DFT results

Q: What does PBE give for Au$_{6}$KRbS$_{4}$ (space group Cm) (under uniaxial strain of -2.25% in the [001] direction)?
A: The lattice parameter a is 20.67 angstrom, the b-axis length is 4.453 angstrom, the lattice parameter c is 8.319 angstrom, the crystallographic density D$_{x}$ is 6.848 g/cm^3, the mean distance to the closest neighbouring atom is 2.497 angstrom and the shortest K–neighbor distance in the first coordination shell is 3.277 angstrom.

Q: What does PBE+U give for Cr$_{2}$Ti$_{4}$K$_{2}$O$_{13}$ (space group C2/m)?
A: The lattice parameter a is 15.65 angstrom, the b-axis length is 3.831 angstrom, the lattice parameter c is 9.158 angstrom and the angle between the a and c axes of the conventional cell is 100.5 °.

Task: estimate the r²SCAN+D3(BJ) result for Mo$_{2}$SSe$_{2}$Te (space group P2$_{1}$/m) ((001) plane strained biaxially by -1.2%).
Answer: lattice parameter a 5.669 angstrom, b-axis length 3.286 angstrom, lattice parameter c 13.67 angstrom, crystallographic density D$_{x}$ 6.654 g/cm^3, mean distance to the closest neighbouring atom 2.485 angstrom and shortest Te–neighbor distance in the first coordination shell 2.707 angstrom

Task: estimate the PBE+D3(BJ) result for Ca3BiTaO7 (space group I4mm) (at 2 GPa).
Answer: lattice parameter a 3.848 angstrom, lattice parameter c 25.08 angstrom, crystallographic density D$_{x}$ 5.562 g/cm^3, mean distance to the closest neighbouring atom 2.096 angstrom, shortest Ta–neighbor distance in the first coordination shell 1.923 angstrom and longest Ta bond length in the first coordination shell 2.069 angstrom

Q: What does r2SCAN give for ordered Ge$_{0.25}$Si$_{0.75}$O$_{2}$ (space group P3)?
A: The lattice parameter a is 5.064 angstrom, the lattice parameter c is 8.727 angstrom, the crystallographic density D$_{x}$ is 2.441 g/cm^3 and the mean distance to the closest neighbouring atom is 1.618 angstrom.

Task: estimate the r²SCAN+D3(BJ) result for ReMo$_{3}$S$_{8}$ (space group Pmm2) ((010) plane strained biaxially by -1%).
Answer: lattice parameter a 3.131 angstrom, b-axis length 12.35 angstrom, lattice parameter c 5.444 angstrom, crystallographic density D$_{x}$ 5.764 g/cm^3, mean distance to the closest neighbouring atom 2.386 angstrom and shortest Mo–neighbor distance in the first coordination shell 2.393 angstrom

Task: estimate the PBEsol result for ZnCdW2O6 (space group R3) (at 10 GPa).
Answer: lattice parameter a 4.866 angstrom, lattice parameter c 16.08 angstrom, crystallographic density D$_{x}$ 9.693 g/cm^3, mean distance to the closest neighbouring atom 2.005 angstrom and ⟨d$_{NN}$⟩ (W site, 6-fold coordination) 2.021 angstrom

Task: estimate the r2SCAN result for Hf4WSi5 (space group R-3m).
Answer: lattice parameter a 3.730 angstrom, lattice parameter c 45.61 angstrom, crystallographic density D$_{x}$ 9.414 g/cm^3 and mean distance to the closest neighbouring atom 2.621 angstrom

Q: What does PBE give for SnPb$_{4}$S$_{4}$Se (space group R3m) ((11$\bar{2}$0) plane strained biaxially by -0.8%)?
A: The lattice parameter a is 4.236 angstrom, the lattice parameter c is 51.71 angstrom, the crystallographic density D$_{x}$ is 7.110 g/cm^3, the mean distance to the closest neighbouring atom is 2.967 angstrom, the shortest Se–neighbor distance in the first coordination shell is 3.058 angstrom and the longest Se bond length in the first coordination shell is 3.080 angstrom.

Q: What does PBEsol give for ordered Hf$_{0.25}$Zr$_{0.75}$N (space group R$\bar{3}$m) (under uniaxial strain of -1.5% in the [0001] direction)?
A: The lattice parameter a is 3.220 angstrom, the lattice parameter c is 31.05 angstrom, the crystallographic density D$_{x}$ is 9.080 g/cm^3, the mean distance to the closest neighbouring atom is 2.255 angstrom, the shortest Hf–neighbor distance in the first coordination shell is 2.235 angstrom and the longest Hf bond length in the first coordination shell is 2.235 angstrom.

Q: What does PBEsol give for ilmenite-type manganese metastannate (space group R$\bar{3}$) ((0001) plane strained biaxially by -3%)?
A: The lattice parameter a is 5.201 angstrom, the lattice parameter c is 14.88 angstrom, the crystallographic density D$_{x}$ is 6.334 g/cm^3, the mean distance to the closest neighbouring atom is 2.041 angstrom, the shortest Mn–neighbor distance in the first coordination shell is 2.068 angstrom and the longest Mn bond length in the first coordination shell is 2.268 angstrom.
As measured, unstrained MnSnO3 (R-3) has a = 5.359, c = 14.505 Å (diffraction).

Q: What does PBE give for VMoC$_{2}$ (space group Pmma) ((010) plane strained biaxially by +0.5%)?
A: The lattice parameter a is 5.551 angstrom, the b-axis length is 2.877 angstrom, the lattice parameter c is 5.027 angstrom, the crystallographic density D$_{x}$ is 7.072 g/cm^3, the mean distance to the closest neighbouring atom is 2.154 angstrom and the shortest V–neighbor distance in the first coordination shell is 2.136 angstrom.